DFT results

## Pb5Cd2Se2Te5 (R3m)
DFT-LDA results
remark: doubtful: it includes the strain energy of another functional's geometry
formation enthalpy: -0.39 eV/atom

## orthorhombic CrI2
r2SCAN meta-GGA results
largest local magnetic moment (spin contribution): 3.541 Bohr magnetons
expt.: ordered moment = 2.95 μB (for Cr, 8 K, time-of-flight neutron powder diffraction)

## CrRh3 (Pm-3m)
PBEsol+DMFT results
maximum long-time d-shell magnetic moment in the paramagnetic phase: 1.977 Bohr magnetons
largest unscreened (instantaneous) d-shell local moment: 2.826 Bohr magnetons
mass enhancement m*/m: 2.876

## CoPtAl6 (R3m)
SevenNet-0 (machine-learned potential) results
remark: without LO-TO splitting
top zone-centre optical mode: 422 1/cm

## AgAuSrO2 (C2/c)
LAK results
theoretical lowest direct bandgap: 2.163 eV

## FeNi5 (P4/mmm)
r2SCAN meta-GGA results
magnetization M: 1.05 μB per atom

## O (P42/mnm)
ωB97X results
magnetization M: 1.00 μB per atom

## InAs (P-6m2)
TPSS results
formation enthalpy: 0.22 eV/atom
expt.: InAs (F-43m): formation enthalpy = -58.6 kJ/mol (298 K)

## TiNi3 (P63/mmc)
r2SCAN meta-GGA results
theoretical density: 8.143 g/cc
mean nearest-neighbor separation: 2.471 Å
unit cell dimension a: 5.056 Å
c: 4.126 Å
minimum pair distance r_min around Ni sites: 2.452 Å

## PtAuSb2 (P-3m1)
DFT-LDA results
C13: 88.02 GPa
C33: 197.0 GPa
C44: 20.54 GPa
Hill-averaged Poisson ratio: 0.409
polycrystalline longitudinal sound velocity: 3.498 km s⁻¹
shear sound speed (polycrystalline): 1.373 km s⁻¹

## Au7Cu2In2 (Immm), constrained to the Au7Ag2In2 lattice
r2SCAN meta-GGA results
density of electronic states g(E) within roughly 0.4 eV on either side of the Fermi level: 0.307 states/eV per atom

## AsOF (Cc), +3% biaxial strain in the (100) plane
DD-r2SCANH results
theoretical VBM–CBM gap: 7.59 eV

## RuO4 (C2/c), +1.5% strain along [100], no Poisson relaxation
rev-vdW-DF2 results
strong optical absorption onset E_onset at 10 μm⁻¹: 2.563 eV
reflectivity at 589 nm: 25.71 %
index of refraction n for 589 nm light: 3.058
k (589 nm): 0.000
index of refraction n for 193 nm light: 1.772
k (193 nm): 0.760

## InCoS2 (R-3m)
DFT (PBEsol) results
theoretical VBM–CBM gap: 0.00 eV

## Cd2Hf7O16 (R-3)
r2SCAN meta-GGA results
formation enthalpy: -3.46 eV/atom

## MgZn5Se6 (P-62m)
SG4 results
average volume per atom: 22.3 Å³ per atom

## ordered Mo0.5W0.5O3 (P4mm), -2.4% [110] uniaxial strain
r2SCAN meta-GGA results
average volume per atom: 13.9 Å³ per atom

## CaMnAsH (P4/nmm)
r2SCAN meta-GGA results
magnetization M: 0.55 μB per atom

## Mg4ZnS5 (R3m), -0.75% uniaxial strain along [11-20]
HSE06 hybrid DFT results
unit cell dimension a: 3.966 Å
c: 48.73 Å
theoretical density: 2.436 g/cc
mean nearest-neighbor separation: 2.413 Å
minimum first-shell coordination distance d_min of S: 2.348 Å
longest S bond length in the first coordination shell: 2.451 Å

## W5Se2 (I4/mmm)
rVV10 results
remark: without LO-TO splitting
top zone-centre optical mode: 208 1/cm

## FePtPd3Ni3 (Pmm2)
SevenNet-0 (machine-learned potential) results
remark: without LO-TO splitting
top zone-centre optical mode: 219 1/cm

## ZrTaHf6 (Amm2)
HSEsol results
density of electronic states g(E) within roughly 0.2 eV on either side of the Fermi level: 0.635 states/eV per atom

## D1a WNi4, +3% biaxial strain parallel to (110), zero out-of-plane strain
r2SCAN meta-GGA results
mean nearest-neighbor separation: 2.551 Å
minimum first-shell coordination distance d_min of W: 2.552 Å
longest W bond length in the first coordination shell: 2.614 Å

## Co9ZnGa2 (P4/mmm), P = 12 GPa
r2SCAN meta-GGA results
magnetization M: 1.13 μB per atom